Calculated properties

TaMo₅ (Cmmm), 5 GPa; PBEsol; V/N 15 Å3/atom
CaAl₂Te₄ (Cccm); PET-OMAD-S (machine-learned potential); V/N 30 Å3/atom
Sb₂B₃P₄As (R3m); PET-MAD-S 1.6 (machine-learned potential); V/N 18 Å3/atom
CaSnO2 (Pmmn); PBEsol; V/N 18 Å3/atom
Hf₂SbS (R3m); HSE06; V/N 20 Å3/atom
NbTi₅C₆ (P-3m1); GFN1-xTB (tight binding); V/N 9 Å3/atom
La4Ag2O (I4/mmm); HSE06; V/N 28 Å3/atom
Hf₂SnNbO₈ (Cmm2); PET-OMat-S (machine-learned potential); V/N 13 Å3/atom
KInO₂ (P6₃/mmc), +2% (11-20) biaxial strain; PBEsol; V/N 15 Å3/atom
Hf₂V₃Pt (R-3m); OFR2; V/N 16 Å3/atom
LiAlSe₂ (P-3m1); AM05; V/N 18 Å3/atom
Sc₃Ir₂Zn (P4/mmm); PBEsol; V/N 17 Å3/atom
In2GaAsSb2 (P-4m2); AM05; V/N 31 Å3/atom
In₂CoNiSb₂ (R3m), +1% (10-10) biaxial strain; HSE06; V/N 20 Å3/atom
Ca₂Sb₂O₇ (P-1); r2SCAN; V/N 15 Å3/atom; vs measured: Ca2Sb2O7 (Fd-3m): volume 12.27 Å³/atom (diffraction)
CaScLi₂Ga₂ (P-3m1), +4.5% (0001) biaxial strain; r2SCAN; V/N 22 Å3/atom
CaHfF₆ (Fm-3m); LDA; V/N 18 Å3/atom
Sr₂AgAuPSb (Cm); PET-OMAD-S (machine-learned potential); V/N 25 Å3/atom
Nb₂SeS₃ (Cm); r2SCAN+D3(BJ); V/N 20 Å3/atom
ZnMoPt₆ (P4/mmm); PBEsol; V/N 15 Å3/atom
TaNbCo₄Al₆ (I4/mmm), +1% (100) biaxial strain; PBEsol; V/N 13 Å3/atom
delafossite YCuO2 (R-3m), -1% uniaxial strain along [11-20]; LDA; V/N 15 Å3/atom
Zr₃TiFe₂Al₆ (R3m); EAM (force field) (remark: doubtful: it relaxed to a cell whose proportions differ from the given one's by over 8%); V/N 17 Å3/atom
NbN (Fm-3m); HSE12s; V/N 10 Å3/atom; vs measured: volume 10.47 Å³/atom (diffraction)
Ba₂Au₃Ga (Pmm2); r2SCAN; V/N 28 Å3/atom
SiC (Imm2), +0.75% (010) biaxial strain; r2SCAN; V/N 11 Å3/atom; vs measured: unstrained SiC (R3m): volume 10.35 Å³/atom (diffraction)
Sc2TaNbO8 (C2); r2SCAN; V/N 11 Å3/atom
WNi₄ (I4/m); PBEsol; V/N 11 Å3/atom; vs measured: volume 11.67 Å³/atom (diffraction)
Nb₂ZrTiS₄Se₄ (C2/m); rVV10; V/N 22 Å3/atom
CdZn₂S₃ (I-4m2), +1.5% (001) biaxial strain; PBEsol; V/N 21 Å3/atom
Mg₂Al₂S₃Te₂ (P-3m1), -2.4% (0001) biaxial strain; optB86b-vdW; V/N 23 Å3/atom
Rh₂ZnIn (P4/mmm); PET-MAD-S 1.6 (machine-learned potential); V/N 15 Å3/atom